Calculated properties

PBE+D3(BJ) gives SiSe2 (Pa-3) a volume per atom of 19.1 A^3/atom. When SiSe2 (Ibam) is measured, the volume is 28.28 Å³/atom (diffraction).

PET-OMat-S (machine-learned potential) predicts that K2CuGaBr6 (Fm-3m) (at 3 GPa) has a volume per atom of 26.7 A^3/atom.

DFT-PBEsol predicts that ordered Ta0.5Nb0.5C (P-6) (-2% biaxial strain in the (10-10) plane) has a volume per atom of 11.8 A^3/atom.

CHGNet 0.3.0 (machine-learned potential) predicts that RuCo3Si4 (R3) (-1.5% biaxial strain in the (0001) plane) has a volume per atom of 11.3 A^3/atom.

AM05 predicts that rock-salt LaP (Fm-3m) has a volume per atom of 26.8 A^3/atom. In the lab, LaP (Fm-3m) shows a volume of 27.34 Å³/atom (diffraction).

DFT-PBE gives PtAuIn4 (R-3m) a volume per atom of 23.8 A^3/atom.

DFT-PBEsol predicts that YGe3 (Cmcm) has a volume per atom of 20.0 A^3/atom.

SevenNet-l3i5 (machine-learned potential) gives Hf3Al3C5 (P63/mmc) (-1% biaxial strain in the (10-10) plane) a volume per atom of 11.8 A^3/atom.

DFT-PBEsol predicts that zinc pyroarsenate (Zn2As2O7) (C2/m) (+1% biaxial strain in the (010) plane) has a volume per atom of 12.0 A^3/atom. Measurements on unstrained Zn2As2O7 (C2/c) find a volume of 12.13 Å³/atom (240 K, diffraction).

DFT (LDA) predicts that ScSbSeTe2 (C2/m) has a volume per atom of 28.1 A^3/atom.

PET-OMat-S (machine-learned potential) gives In6AlN2As5 (Cm) a volume per atom of 24.2 A^3/atom.

DFT (r2SCAN) predicts that LaPd2Sb2 (P4/nmm) (-0.5% biaxial strain in the (100) plane) has a volume per atom of 22.9 A^3/atom.

DFT (r2SCAN) predicts that ScLuO3 (R32) has a volume per atom of 12.7 A^3/atom.

PW91 predicts that rock-salt lead(II) telluride has a volume per atom of 35.2 A^3/atom. In experiments on PbTe (Fm-3m), the volume is 33.90 Å³/atom (diffraction).

MACE-MPA-0 (machine-learned potential) gives NbV2Si6 (C222) (at 6 GPa) a volume per atom of 13.0 A^3/atom.

DFT-PBE predicts that IrCu (P-6m2) (+0.75% biaxial strain in the (0001) plane) has a volume per atom of 13.6 A^3/atom.

Stillinger-Weber (force field) gives ordered CdSe0.625Te0.375 (P3m1) a volume per atom of 29.9 A^3/atom.

DFT-PBEsol gives ordered Hf0.5Zr0.25Ti0.25Si (Pm) (-1.5% biaxial strain in the (100) plane) a volume per atom of 16.0 A^3/atom.

revPBE gives ordered Ga0.25In0.75N (P3m1) a volume per atom of 15.6 A^3/atom.

DFT (LDA) predicts that Cd3Cu3P4 (P-42m) (at 2 GPa) has a volume per atom of 17.8 A^3/atom.

DFT-PBEsol predicts that C14 ScFe2 (P63/mmc) (no spin) has a volume per atom of 12.9 A^3/atom. When ScFe2 (Fd-3m) is measured, the volume is 14.53 Å³/atom (diffraction).

DFT-PBEsol gives ZnNi3O4 (R-3m) (-1% biaxial strain in the (0001) plane) a volume per atom of 8.9 A^3/atom.

PET-OMat-S (machine-learned potential) predicts that A15 V3Si (Pm-3n) has a volume per atom of 13.0 A^3/atom. In the lab, it shows a volume of 13.15 Å³/atom (diffraction).

DFT-PBEsol gives Si8C5Ge3 (Pm) (at 10 GPa) a volume per atom of 12.5 A^3/atom.

MACE-MPA-0 (machine-learned potential) gives HgGeSb2 (R3m) (-0.8% uniaxial strain along [0001]) a volume per atom of 33.3 A^3/atom.

DFT (r2SCAN) predicts that ordered Nb0.75Ta0.25O2 (C222) has a volume per atom of 12.0 A^3/atom.

DFT (r2SCAN) gives RuNiSi2 (P4/mmm) a volume per atom of 11.7 A^3/atom.

DFT-PBE predicts that silver(I) tellurite (Ag2TeO3) (C2/m) (-1% uniaxial strain along [100]) has a volume per atom of 20.3 A^3/atom. Experiment gives unstrained Ag2TeO3 (P21/c) a volume of 15.13 Å³/atom (diffraction).

PBE+D3(BJ) predicts that TiSnS4 (P3m1) (-1.5% uniaxial strain along [11-20]) has a volume per atom of 20.5 A^3/atom.

rigid-ion Morse (force field) gives ordered Zr0.25Ti0.75O2 (C222) (-0.8% uniaxial strain along [001]) a volume per atom of 12.1 A^3/atom.

PBEsol+D3 gives wurtzite gallium(III) arsenide (-1% biaxial strain in the (10-10) plane) a volume per atom of 22.5 A^3/atom. In the lab, unstrained GaAs (F-43m) shows a volume of 22.59 Å³/atom (diffraction).

DFT (r2SCAN) predicts that palladium (Pd) has a volume per atom of 15.0 A^3/atom. In the lab, it shows a volume of 14.75 Å³/atom (diffraction).